SnF4 (C2/c) by HISS => mean electron effective mass 0.56 electron masses
C₈H₆S₂ (P2₁/c, monoclinic), uniaxial [001] strain of -1.5% by PET-OMat-S+D3(BJ) (machine-learned potential) => volume 11.6 Å³ per atom [experiment: unstrained C8H6S2 (P21/c): volume = 11.85 Å³/atom (173 K, diffraction)]
CaCoS₂O₈ (C2/m, monoclinic), uniaxial [100] strain of +1% by GGA-PBEsol => net magnetic moment 0.25 μB per atom
Ca2Pt2GaSn3 (Cm), at 0.5 GPa by v2-sregTM => calculated band gap 0.00 eV
Sc₂SbSe (R3̄m, rhombohedral) by HSE06 hybrid DFT (remark: without LO-TO splitting) => highest zone-center phonon frequency 237 cm⁻¹
Sc₂CuGa₃ (P3m1, trigonal) by DFT-LDA => density of states within about 0.2 eV of the Fermi level 0.238 states/eV per atom
NiTi (P31m, trigonal) by PBEsol+DMFT => largest lasting moment of a d shell in the paramagnet 0.303 μB, largest instantaneous moment of a d shell 1.657 μB, mass enhancement of the quasiparticles 1.320
CuSeF (C2/m, monoclinic) by HSE06+D3(BJ) => calculated band gap 0.00 eV